Calculations on willemite-II Si3N4 (I-43d) (-1.5% biaxial strain in the (111) plane, other dimensions held) with GFN1-xTB (tight binding) yield a strain-induced change in total energy of 7.844 meV/atom and a direction-averaged in-plane stress σ_ip (positive for tension) of -8.292 GPa.

With PET-OMAD-S+D3(BJ) (machine-learned potential), we obtain for ordered In₀.₆₂₅Ga₀.₃₇₅Se (P3m1) a lowest q = 0 optical phonon frequency ν_opt (minus sign if imaginary) of 13.29 1/cm.

With PBE+D3(BJ), we obtain for cubic GaSb (at 4 GPa) a G_H of 32.57 GPa, an E_VRH of 84.45 GPa, an elastic tensor component C11 of 98.42 GPa, an elastic tensor component C12 of 54.40 GPa and an elastic tensor component C44 of 42.36 GPa. Measurements on GaSb (F-43m) at ambient pressure find a shear modulus of 34 GPa (polycrystal, 298 K) and a C12 of 40.33 GPa (298 K, ultrasonic wave velocities). Measurements on GaSb (zinc blende, F-43m) at ambient pressure find a C11 of 88.38 GPa (300 K). Measurements on GaSb (zincblende, F-43m) at ambient pressure find a Young's modulus of 88 GPa (isotropic polycrystal average) and a C44 of 43.3 GPa (single crystal).

With GFN1-xTB (tight binding), we obtain for CaF2-type CoSi₂ (+4.5% shear deformation between [001] and [110]) a lowest q = 0 optical phonon frequency ν_opt (minus sign if imaginary) of 301.2 1/cm.

With SevenNet-l3i5 (machine-learned potential), we obtain for RuNi₃Si₄ (Pm) a lowest q = 0 optical phonon frequency ν_opt (minus sign if imaginary) of 134.7 1/cm.

Calculations on Al₂NP (P3m1) with DFT-PBE yield a formation enthalpy of -0.66 eV/atom.

Calculations on InAlS₃ (P6₃/mmc) (ε_[11-20] = +0.5%, uniaxial) with SevenNet-l3i5 (machine-learned potential) yield a strain-induced change in total energy of 0.087 meV/atom and a longitudinal stress in uniaxial tension (+) or compression (−) of 0.263 GPa.

Calculations on ordered Cd₀.₅Zn₀.₅S (P3m1) (+2% biaxial strain parallel to (10-10)) with vdW-DF-C09 yield an atomic volume of 22.7 Å^3/atom.

Calculations on K₂TaNbO₆ (P4mm) (ε_[100] = +0.75%, uniaxial) with optB88-vdW yield an electron effective mass of 0.41 m_e.

With DFT-PBE, we obtain for TiCo₂PtSi₄ (Pm) (ε_[100] = -2%, uniaxial) a maximum first-shell Pt–neighbour separation r_max of 2.905 Å and an average transverse strain of 1.089 %.

Calculations on Sb4S3Te3 (C2/m) (+2% biaxial strain in the (001) plane, other dimensions held) with DFT (LDA) yield a strain-induced change in total energy of 6.020 meV/atom and a direction-averaged in-plane stress σ_ip (positive for tension) of 1.588 GPa.

Calculations on ordered Sc₀.₂₅In₀.₇₅N (Pm-3m) (ε_[111] = +1.2%, uniaxial) with DFT-PBE yield a unit-cell parameter a of 4.679 Å, a D_calc of 7.219 g/cm^3, a mean nearest-neighbor separation of 2.340 Å, a shortest In–neighbor distance in the first coordination shell of 2.340 Å, a maximum first-shell In–neighbour separation r_max of 2.340 Å and an average transverse strain of -0.235 %.